First-principles data

## tetragonal Ge₅Sn (I-4m2)
DFT (LDA) results
average volume per atom: 24 Å3/atom

## pyrite-type CdSe2 (Pa-3)
PET-MAD-S 1.6 (machine-learned potential) results
average volume per atom: 25 Å3/atom

## rhombohedral Pb₂CGe (R3m)
DFT-PBEsol results
average volume per atom: 25 Å3/atom

## B3 aluminum arsenide, pressurized to 2 GPa
DFT-PBEsol results
average volume per atom: 22 Å3/atom
measured: AlAs (F-43m) at ambient pressure: volume 22.67 Å³/atom (diffraction)

## Fe2CoNi (P4/mmm)
DFT-PBE results
magnetization M: 2.0 Bohr magnetons per atom

## tetragonal BaPd₂PAs (P4mm)
DFT-PBEsol results
ΔE_f: -0.8 eV per atom

## tetragonal NaScZr₂O₆ (I-42m)
PW91 results
remark: doubtful: it includes the strain energy of another functional's geometry
ΔE_f: -3.2 eV per atom

## hexagonal boron nitride (P-6m2)
GW (G0W0 from PBEsol) results
computed bandgap energy: 6.0 eV
measured: optical gap 6.04 eV (deep-UV cryogenic micro-photoluminescence of the exciton)

## monoclinic AuPd₃Sn₄ (C2/m)
DFT-PBE results
ΔE_f: -0.4 eV per atom

## orthorhombic LaY₂AlO₆ (Pmn2₁)
DFT-HSE06 results
computed bandgap energy: 5.2 eV

## hexagonal Ca₂Sc₂CAs₂ (P-6m2)
DFT-PBE results
remark: without LO-TO splitting
highest Γ-point phonon frequency: 362 cm-1

## monoclinic Cu₃GeO₄ (Cm), pressurized to 3 GPa
rev-vdW-DF2 results
average volume per atom: 11 Å3/atom

## trigonal ordered Sc₀.₅Ga₀.₅N (P3m1)
DFT-PBE results
bulk modulus B: 145 GPa

## monoclinic ordered Hf₀.₅Zr₀.₅O₂ (P2₁/m)
HSE06@PBE results
computed bandgap energy: 6.3 eV

## monoclinic Hf₂ZrTiO₈ (P2/m), under uniaxial strain of +1.5% in the [001] direction
DFT-PBEsol results
direction-averaged hole mass m_h (harmonic mean): 2.080 m₀
elastic strain energy: 1.077 meV per atom
uniaxial stress (tension positive): 2.053 GPa

## monoclinic Al₄P₂AsSb (Pm)
DFT-PBE results
remark: doubtful
average ε_∞: 9.536
long-wavelength refractive index n_∞ averaged over polarisation directions: 3.088